Simulation summary

| Formula | Symmetry | Method | Remark | V/N [A^3/atom] | lab value |
|---|---|---|---|---|---|
| AgPb4 | Ccce | SevenNet-l3i5 (machine-learned potential) | doubtful: it relaxed to a cell whose proportions differ from the given one's by over 8% | 30 | - |
| Ge | Ia-3 | DFT-PBEsol | - | 21 | Ge (Fd-3m): volume 22.63 Å³/atom (298 K, diffraction) |
| PtCuAl4 | Cmme | EAM (force field) | doubtful: it relaxed to a cell whose proportions differ from the given one's by over 8% | 16 | - |
| rocksalt KCl | Fm-3m | PET-MAD-S 1.6 (machine-learned potential) | - | 31 | volume 30.94 Å³/atom (diffraction) |
| In9Ga3Se9Te2S | P31m | MACE-MPA-0+D3(BJ) (machine-learned potential) | - | 29 | - |
| tetragonal CaTiO3 | I4/mcm | DFT (r2SCAN) | - | 11 | volume 11.76 Å³/atom (298 K, diffraction) |
| Ti6TaNbSi8 | Cmmm | DFT-PBEsol | - | 15 | - |
| AgTaO3 | R-3c | PET-OMat-S (machine-learned potential) | - | 12 | AgTaO3 (R3c): volume 12.10 Å³/atom (diffraction) |